Simulation summary

1. tetragonal Sr2AgZn in P4/mmm, #123: DFT (r2SCAN) electronic density of states near the Fermi level (within about 0.2 eV) 0.864 states/eV per atom, directionally averaged bare plasma frequency 5.089 eV, ħω_p,ab 5.005 eV, unscreened plasma frequency along c 5.251 eV, ρ0λ averaged over transport directions 12.12 10⁻¹⁶ Ω m², in-plane ρλ product 12.28 10⁻¹⁶ Ω m²
2. cubic Mg3Zn5Ge4 in P-43m, #215: r2SCAN-L formation enthalpy -0.1 eV per atom
3. Cd2AlBiO6 in R3: MS1 (remark: doubtful: it includes the strain energy of another functional's geometry) formation enthalpy -1.5 eV per atom
4. PtS in P42/m, +1.5% biaxial strain in the (001) plane: DFT (r2SCAN) cell volume per atom 18 Å³/atom; vs experiment: unstrained PtS (P42/mmc): volume 18.36 Å³/atom (diffraction)